Computed values

Within r2SCAN, the Cu_Ru defect in RuCoAl2 (Fm-3m) (substituted fraction x = 1/8) is found to have a N(E) within ~0.4 eV of EF of 0.334 states/eV per atom.
The (110) surface of AuIn4 (Ccce) (11.1 Å film) was studied in PET-OMat-S (machine-learned potential), where its specific surface energy equals 0.44 J/m².
Within PBE, the neutral Ta_Mo defect (site 2 of 2) in TaWMo2Se8 (Pmm2) (calculated in a cell of 24 atoms) (remark: doubtful) is found to have a N(E) within ~0.4 eV of EF of 0.401 states/eV per atom.
Within TPSS, MgCl2 (Pmma) is found to have a conduction-band effective mass of 0.40 m0.
A (11-20) slab of LaLuO3 (P3m1) (5.6-Å-thick slab) was studied in PBE+D3, where its specific surface energy equals 1.39 J/m².
Within PBEsol, a (11-20) slab of PtPdNi2Si2 (P3m1) (5.8-Å-thick slab) is found to have a N(E) within ~0.2 eV of EF of 0.529 states/eV per atom.
MoWSe4 (P-3m1) was studied in HSE06@PBE, where its calculated largest energy gap near the Fermi level equals 1.364 eV and its calculated occupied-unoccupied gap equals 1.364 eV. Experimentally, Mo0.5W0.5Se2 (monolayer, P63/mmc) has an optical gap of 1.65 eV (monolayer, 12 K, photoluminescence).
Within HSE06@PBE, the (010) surface of Al6As5P (Cm) (18.1 Å film) is found to have an E_vac − E_CBM of 4.12 eV.
A (010) slab of TiTaGe2 (Amm2) (6.0-Å-thick slab) was studied in PET-OMat-S (machine-learned potential) (remark: doubtful), where its specific surface energy equals 1.40 J/m².
Cl substituting for C in TiTaC2 (R-3m) (1 in 14) was studied in PBEsol, where its N(E) within ~0.4 eV of EF equals 0.296 states/eV per atom.
In3GaSe3S3 (P1) was studied in PBE, where its volume per atom equals 23.8 A^3/atom.
NiAgIn3 (P3m1) was studied in MACE-MPA-0 (machine-learned potential), where its volume per atom equals 20.6 A^3/atom.
A (010) slab of Ta2O5 (Cmmm) (13.1-Å-thick slab) was studied in PBE, where its E_vac − E_CBM equals 4.61 eV. In the lab, Ta2O5 (phase not stated) shows an electron affinity of 3.2 eV.
Within r2SCAN+SOC, a (11-20) slab of Pb2CGe (R3m) (9.9-Å-thick slab) (remark: doubtful: it includes the strain energy of another functional's geometry) is found to have a specific surface energy of 0.85 J/m².
A (001) slab of Ni3In2Bi2 (C2/m) (5.1-Å-thick slab) was studied in PBEsol, where its specific surface energy equals 0.82 J/m².
hexagonal La2O3 (P-3m1) was studied in HSE06@PBE, where its calculated E_gap equals 5.72 eV. Measurements on it find a band gap of 5.34 eV (optical spectra).
The (11-20) surface of InAl2N3 (P3m1) (8.1 Å film) was studied in LDA (remark: doubtful: it includes the strain energy of another functional's geometry), where its specific surface energy equals 1.94 J/m².
Pb3SiGe2Sn2 (Fmm2) was studied in PBEsol, where its N(E) within ~0.4 eV of EF equals 0.150 states/eV per atom and its mixing enthalpy with respect to Pmm2 Si2GeSn and Pmm2 Pb2GeSn equals 34.39 meV atom⁻¹.
Within r2SCAN, a sheet of In2TeS (remark: doubtful) is found to have a valence band maximum below the vacuum level of 6.10 eV.
Within PBE, a (11-20) slab of AgScS2 (R3m) (3.8-Å-thick slab) is found to have a ⟨dNN⟩ of 2.453 Å, an extent of the slab's atomic coordinates along the surface normal of 2.326 Å and a shortest interatomic distance of 2.428 Å.
The (100) surface of TiVO4 (Cmmm) (9.8 Å film) was studied in AM05 (remark: doubtful: it includes the strain energy of another functional's geometry), where its specific surface energy equals 0.72 J/m².
WMo3N2 (Pmm2) was studied in PBE, where its N(E) within ~0.4 eV of EF equals 0.606 states/eV per atom.
Within HSE06, a neutral O interstitial in Bi2Sb2Se3Te3 (Cm) (30-atom cell) is found to have a calculated largest energy gap near the Fermi level of 0.587 eV and a calculated occupied-unoccupied gap of 0.587 eV.
The N_C defect in diamond (C) (substituted fraction x = 1/54) was studied in SevenNet-l3i5 (machine-learned potential), where its ΔE_sub equals 0.70 eV.